{"formula": "Cd₂SeTe", "sg": "P3m1", "case": "under biaxial strain of +1.5% in the (0001) plane", "xc": "GGA-PBE", "minimum optical phonon frequency ω_min at the Γ point (imaginary modes negative) [cm-1]": 31.36}
{"formula": "GaAl2N3", "sg": "Cm", "case": "Cm order with 39% unlike pairs", "xc": "PBE+D3", "remark": "doubtful: it includes the strain energy of another functional's geometry", "E_form [eV/atom]": -1.09}
{"formula": "ScTe", "sg": "P63/mmc", "case": "+1.5% uniaxial strain along [11-20]", "measured": "unstrained ScTe (P63/mmc): a = 4.097, c = 13.602 Å (293 K, diffraction); unstrained ScTe (hexagonal, P63/mmc): density = 5.65 g/cm³ (298 K)", "xc": "r²SCAN", "unit cell dimension c [Å]": 13.69, "density [g/cc]": 5.590, "nearest-neighbor distance averaged over all atoms [Å]": 2.921, "d_min(Sc–first shell) [Å]": 2.900, "d_max from Sc to its first coordination shell [Å]": 2.998, "avg. transverse strain ε_T [%]": -0.484}
{"formula": "Li₇NbO₆", "sg": "R3", "case": "under biaxial strain of +2% in the (101̄0) plane", "xc": "PET-OMAD-S (machine-learned potential)", "ΔE vs. the undeformed cell [meV atom⁻¹]": 4.055, "mean biaxial stress (tension positive) [GPa]": 3.455}
{"formula": "Rb₂KCrF₆", "sg": "Fm3̄m", "xc": "PBE+U", "maximum local spin moment [μB]": 2.812}
{"formula": "BiCrS2Br2", "sg": "Pmm2", "case": "+3.6% uniaxial strain along [010], other dimensions held", "xc": "vdW-DF2", "calculated electronic band gap [eV]": 0.00}
{"formula": "WSSe", "sg": "Cm", "case": "under biaxial strain of -0.8% in the (100) plane", "measured": "WSSe (alloy, P63/mmc): optical gap = 1.77 eV (1 layer, micro-photoluminescence peak)", "xc": "PBE+D3(BJ)", "calculated direct gap E_g,dir [eV]": 1.179}
{"formula": "FeCoNi₂", "sg": "Cmmm", "xc": "rSCAN", "remark": "doubtful: it includes the strain energy of another functional's geometry", "E_form [eV/atom]": -0.08}
{"formula": "NaLaZr₂O₆", "sg": "I4̄2m", "case": "under biaxial strain of +2% in the (001) plane", "xc": "GGA-PBE", "V/N [Å³ per atom]": 14.1}
{"formula": "MgZnSe₂", "sg": "P3m1", "case": "+2.25% [0001] uniaxial strain", "xc": "GGA-PBEsol", "remark": "without LO-TO splitting", "maximum zone-center phonon frequency (no LO-TO splitting) [cm-1]": 285}
{"formula": "SiGe", "sg": "P3m1", "case": "+1.5% shear strain between [1-100] and [0001]", "xc": "GGA-PBEsol", "ΔE vs. the undeformed cell [meV atom⁻¹]": 0.701, "shear stress component [GPa]": 0.707}
{"formula": "B32 LiGa", "measured": "a = 6.195 Å", "xc": "GGA-PBE", "density [g/cc]": 4.091, "nearest-neighbor distance averaged over all atoms [Å]": 2.724, "a [Å]": 6.291, "average nearest-neighbor distance at the 8-coordinate Ga site [Å]": 2.724}